Simulation summary

At the LDA level, H₈TiN₂F₆ (space group P3̄m1) (2 GPa) shows an average volume per atom of 7.1 Å^3/atom. In experiments on H8TiN2F6 (P-3m1) at ambient pressure, the volume is 8.39 Å³/atom (diffraction).
At the MACE-MPA-0 (machine-learned potential) level, AgCoS₂ (space group P6₃/mmc) shows an average volume per atom of 17.4 Å^3/atom.
According to r2SCAN, Nb₈Au (space group I4/mmm) ((001) in-plane biaxial strain of +1%) has an electronic density of states near the Fermi level (within about 0.2 eV) of 0.855 states/eV per atom, a total energy per atom referenced to zero strain of 2.933 meV atom⁻¹ and a mean in-plane stress σ∥ (positive = tensile) of 2.501 GPa.
At the PET-OMat-S (machine-learned potential) level, D019 Ti3In (space group P63/mmc) (+0.5% biaxial strain in the (0001) plane) shows a total energy per atom referenced to zero strain of 0.521 meV atom⁻¹ and a mean in-plane stress σ∥ (positive = tensile) of 0.850 GPa.
At the PBEsol level, A15 V₃Sn shows an electronic density of states near the Fermi level (within about 0.2 eV) of 1.599 states/eV per atom, a Hill shear modulus of 10.06 GPa, an aggregate Young's modulus Y (VRH) of 29.63 GPa, an elastic stiffness c11 of 218.4 GPa, an elastic stiffness c12 of 159.1 GPa and an elastic stiffness c44 of 3.88 GPa.
At the r2SCAN level, V₇Ru (space group Im3̄m) shows an average volume per atom of 13.2 Å^3/atom.
At the PBEsol level, CaPb2Nb3O9 (space group P-3m1) shows an E_f of -2.36 eV per atom.
At the r2SCAN level, RuInO4 (space group P21/c) shows an electronic density of states near the Fermi level (within about 0.4 eV) of 0.216 states/eV per atom, a spin polarisation in the vicinity of the Fermi level of 49.87 % and a largest atomic spin magnetic moment of 1.944 μ_B.
At the MACE-MPA-0 (machine-learned potential) level, ScCu2Si2 (space group I4/mmm) (at 16 GPa) shows an average volume per atom of 13.4 Å^3/atom.
At the PBEsol level, ordered Mg₀.₂₅Cd₀.₂₅Hg₀.₅Se (space group I4̄2m) ((110) in-plane biaxial strain of +2%) shows a total energy per atom referenced to zero strain of 5.029 meV atom⁻¹ and a mean in-plane stress σ∥ (positive = tensile) of 1.480 GPa.
According to r2SCAN, TiRuO₄ (space group C2/m) has an average of the 6 shortest interatomic distances from the Ru site of 1.988 Å.
According to r2SCAN, MoRu₁₂ (space group Im3̄) ((001) in-plane biaxial strain of +0.75%) has a mass per unit volume of 11.66 g/cm^3, an average nearest-neighbor distance of 2.590 Å, a minimum first-shell coordination distance d_min of Mo of 2.647 Å, a d_max from Mo to its first coordination shell of 2.675 Å and a strain component in the direction normal to (001) of -0.602 %.